crystal & symmetry & system & theory & remark & E$_{vac}$ − E$_{CBM}$ [eV] & measured \\
\hline
In6Se5S & Cm & sheet, 1 layer & PBE+D3 & doubtful & 4.52 & - \\
indium gallium sulfide InGaS$_{2}$ & P3m1, No. 156 & 2D sheet, thickness of 2 layers & DFT-HSE06 & doubtful & 4.42 & - \\
(110)-oriented zincblende GaSb surface & - & 17.6 Å thick layer & DFT (LDA) & - & 4.24 & electron affinity = 4.06 eV (single crystal, (110) face, photoelectric threshold minus gap) \\
SnGeS$_{2}$Se$_{2}$ & Pm, No. 6 & 2D sheet, thickness of 2 layers & HSE06@PBE & doubtful & 5.81 & - \\
α-GeSe & - & 2D sheet, thickness of 2 layers & HSE06@PBE & - & 3.30 & GeSe (Pnma): electron affinity = 4.27 eV (ionisation energy less the band gap) \\
magnesium zinc oxide MgZnO$_{2}$ & P3m1, No. 156 & (11-20)-oriented surface, 8.2 Å thick layer & DFT (LDA) & - & 3.81 & - \\
wolframite-type ScNbO4 & P2/c & (001) surface, 5.1 Å film & DFT-PBEsol & - & 4.05 & - \\
(010)-oriented SnGeSi$_{4}$ surface & Imm2, No. 44 & slab thickness 8.0 Å, H-passivated & DFT (LDA) & - & 3.54 & - \\
WSSe & Cm, No. 8 & 2D sheet, thickness of 2 layers & PBE+D3(BJ) & doubtful & 4.01 & - \\
(010)-oriented M'-type YTaO$_{4}$ surface & - & 11.1 Å thick layer & r²SCAN+D3(BJ) & - & 3.18 & - \\
(11-20)-oriented wurtzite MgTe surface & P6$_{3}$mc, No. 186 & 20.5 Å thick layer & DFT-HSE06 & - & 3.05 & - \\
GeAsSe & - & 2D sheet & DFT-PBE & - & 3.72 & - \\
wurtzite GaAs & P63mc & (10-10) surface, 17.5 Å film & DFT (LDA) & - & 4.45 & GaAs (F-43m): electron affinity = 4.07 eV (300 K) \\
scandium gallium aluminum nitride ScGaAlN$_{3}$ & Imm2, No. 44 & (010)-oriented surface, 6.6 Å thick layer & HSEsol & - & 2.14 & - \\
(001)-oriented rocksalt KF surface & - & 16.3 Å thick layer & DFT-r2SCAN & - & 0.37 & - \\
BiCuSeO & P4/nmm & (100) surface, 9.7 Å film & DFT-HSE06 & - & 4.02 & - \\
(11-20)-oriented MgZnSSe surface & P3m1, No. 156 & 7.9 Å thick layer & PBE0@PBE & - & 2.84 & - \\
(11-20)-oriented GaBSb$_{2}$ surface & R3m, No. 160 & 8.0 Å thick layer & DFT-PBEsol & - & 4.40 & - \\
BiSbSeTe$_{2}$ & C2/m, No. 12 & 2D sheet, thickness of 2 layers & PBE+D3 & - & 4.62 & - \\
Ge2Si & Imma & (100) surface, 7.9 Å film, hydrogen-capped & DFT-PBEsol & - & 3.39 & - \\
(100)-oriented LaCuOTe surface & P4/nmm, No. 129 & 10.3 Å thick layer & DFT-PBEsol & - & 2.08 & - \\
(11-20)-oriented In$_{4}$AlP$_{3}$As$_{2}$ surface & R3m, No. 160 & 4.2 Å thick layer & HSE03 & - & 3.47 & - \\
Ga$_{6}$TeSe$_{3}$S$_{2}$ & Cm, No. 8 & 2D sheet, thickness of 2 layers & PBE+D3(BJ) & doubtful & 4.32 & - \\
CsI3 & Pnma & (001) surface, 10.5 Å film & DFT-PBE & - & 4.10 & - \\
yttrium scandium aluminum oxide Y$_{2}$ScAlO$_{6}$ & - & thin (11-20)-oriented layer, roughly 8 Å in thickness, outermost O sites occupied by Se & DFT-r2SCAN & - & 4.14 & - \\
(11-20)-oriented InGa$_{2}$PAs$_{2}$ surface & P3m1, No. 156 & 8.2 Å thick layer & PBE0 & - & 3.33 & - \\
cadmium oxide CdO & Fm-3m, No. 225 & (001)-oriented surface, 7.1 Å thick layer & DFT-HSE06 & - & 4.60 & - \\
barium telluride Ba$_{2}$Te$_{3}$ & I4$_{1}$md, No. 109 & (110)-oriented surface, 9.4 Å thick layer & DFT-PBE & - & 3.42 & - \\
(001)-oriented SiGe surface & Pmma, No. 51 & slab thickness 11.1 Å, H-passivated & HSEsol & - & 3.43 & - \\
(11-20)-oriented CdZnSSe surface & R3m, No. 160 & 8.0 Å thick layer & PBE+D3(BJ) & - & 3.99 & - \\
(010)-oriented Sn$_{2}$Ge$_{4}$Se$_{3}$Te$_{3}$ surface & Cm, No. 8 & 12.5 Å thick layer & rev-vdW-DF2 & - & 4.30 & - \\
(110)-oriented rocksalt BaSe surface & Fm-3m, No. 225 & 18.9 Å thick layer & HSE06@PBE & - & 2.03 & BaSe (cubic, Fm-3m): electron affinity = 0.95 eV (298 K) \\